{"formula": "CdZn4S5", "sg": "R3m", "xc": "MACE-MPA-0 (machine-learned potential)", "volume [Å³/atom]": 21.3}
{"formula": "NaAgH2O2", "sg": "P2_12_12", "xc": "DFT-PBEsol", "volume [Å³/atom]": 10.7}
{"formula": "ZrNiAuIn", "sg": "P4mm", "xc": "DFT-PBE", "volume [Å³/atom]": 18.6}
{"formula": "CuZnSTe", "sg": "R3m", "xc": "DFT-PBEsol", "volume [Å³/atom]": 21.5}
{"formula": "In3GaSe4", "sg": "P3m1", "case": "-1% uniaxial strain along [1-100]", "xc": "MACE-MPA-0+D3(BJ) (machine-learned potential)", "volume [Å³/atom]": 28.8}
{"formula": "CsCl-type PdMn", "experimental value": "volume = 15.63 Å³/atom (diffraction)", "xc": "DFT-PBEsol", "volume [Å³/atom]": 14.2}
{"formula": "CdHgSe2", "sg": "R3m", "xc": "DFT-PBE", "volume [Å³/atom]": 30.3}
{"formula": "Ge2HfN4", "sg": "Pm", "case": "(010) biaxial strain, ε = +1.5%", "xc": "DFT-PBEsol", "volume [Å³/atom]": 14.1}
{"formula": "Ca2VNbO6", "sg": "P4/mmm", "xc": "CHGNet 0.3.0 (machine-learned potential)", "volume [Å³/atom]": 12.7}
{"formula": "CdZnS2", "sg": "R3m", "case": "-2.4% [0001] uniaxial strain", "xc": "DFT-PBEsol", "volume [Å³/atom]": 21.7}
{"formula": "Mg2TiSn3O10", "sg": "Cm", "xc": "MACE-MPA-0 (machine-learned potential)", "volume [Å³/atom]": 13.0}
{"formula": "GaN", "sg": "P6_3/mmc", "experimental value": "GaN (P63mc): volume = 11.52 Å³/atom (diffraction)", "xc": "r2SCAN+rVV10", "volume [Å³/atom]": 15.2}
{"formula": "RuIrGeSi", "sg": "P4mm", "case": "+0.5% biaxial strain in the (001) plane", "xc": "DFT-PBEsol", "volume [Å³/atom]": 13.4}
{"formula": "CaZrO3", "sg": "P3m1", "case": "(0001) biaxial strain, ε = +1%", "experimental value": "unstrained CaZrO3 (Pm-3m): volume = 12.99 Å³/atom (diffraction)", "xc": "DFT (LDA)", "volume [Å³/atom]": 12.2}
{"formula": "Ag5In4Sn", "sg": "Cm", "case": "(010) biaxial strain, ε = -1%", "xc": "PET-MAD-S 1.6 (machine-learned potential)", "volume [Å³/atom]": 21.3}
{"formula": "CdZnW2O8", "sg": "P2", "case": "(100) biaxial strain, ε = +1.6%", "xc": "PET-MAD-S 1.6 (machine-learned potential)", "volume [Å³/atom]": 11.9}
{"formula": "AgCuTa2O6", "sg": "R32", "case": "-0.5% [0001] uniaxial strain", "xc": "PET-OMat-S (machine-learned potential)", "volume [Å³/atom]": 11.8}
{"formula": "B1 HfC", "case": "(110) biaxial strain, ε = +1.5%", "xc": "DFT-r2SCAN", "volume [Å³/atom]": 12.7}
{"formula": "NiCu2Al3", "sg": "Fmm2", "xc": "PET-OMat-S (machine-learned potential)", "volume [Å³/atom]": 13.7}
{"formula": "zincblende InSb", "case": "at 8 GPa", "experimental value": "InSb (F-43m) at ambient pressure: volume = 34.12 Å³/atom (diffraction)", "xc": "DFT-r2SCAN", "volume [Å³/atom]": 30.8}
{"formula": "Pb2HfZrO6", "sg": "P4/mmm", "case": "at 12 GPa", "xc": "MACE-MPA-0 (machine-learned potential)", "volume [Å³/atom]": 13.7}
{"formula": "RuNi3Si2", "sg": "P-3m1", "xc": "DFT-PBE", "volume [Å³/atom]": 11.6}
{"formula": "C15 ZrMo2", "sg": "Fd-3m", "case": "-0.8% uniaxial strain along [110]", "experimental value": "unstrained ZrMo2 (Fd-3m): volume = 18.15 Å³/atom (diffraction)", "xc": "DFT-r2SCAN", "volume [Å³/atom]": 18.2}
{"formula": "PtCoNi2Si2", "sg": "P3m1", "xc": "DFT (LDA)", "volume [Å³/atom]": 11.2}
{"formula": "BiSbSeTe2", "sg": "P2_1/m", "case": "(010) biaxial strain, ε = +1.6%", "xc": "SevenNet-0+D3(BJ) (machine-learned potential)", "volume [Å³/atom]": 31.4}
{"formula": "AgAuO", "sg": "Cmme", "case": "+0.8% [100] uniaxial strain", "xc": "PET-OMAD-S (machine-learned potential)", "volume [Å³/atom]": 17.1}
{"formula": "Sr2TiSnO6", "sg": "P4/mmm", "case": "at 2 GPa", "xc": "PET-OMAD-S (machine-learned potential)", "volume [Å³/atom]": 12.4}
{"formula": "PbBrI", "sg": "P3m1", "case": "(0001) biaxial strain, ε = -0.8%", "xc": "DFT (LDA)", "volume [Å³/atom]": 34.5}
{"formula": "WCrO4", "sg": "P-421m", "xc": "PET-OMat-S (machine-learned potential)", "remark": "doubtful: it relaxed to a cell whose proportions differ from the given one's by over 8%", "volume [Å³/atom]": 11.3}
{"formula": "tetragonal Sr3Ru2O7", "case": "-3.6% [001] uniaxial strain", "experimental value": "unstrained Sr3Ru2O7 (I4/mmm): volume = 12.96 Å³/atom (diffraction)", "xc": "MACE-MPA-0 (machine-learned potential)", "volume [Å³/atom]": 13.4}
{"formula": "Al3Ga2P4As", "sg": "R3m", "xc": "PET-MAD-S 1.6 (machine-learned potential)", "volume [Å³/atom]": 20.9}
{"formula": "PbCa2F6", "sg": "P-3m1", "xc": "DFT-PBEsol", "volume [Å³/atom]": 14.6}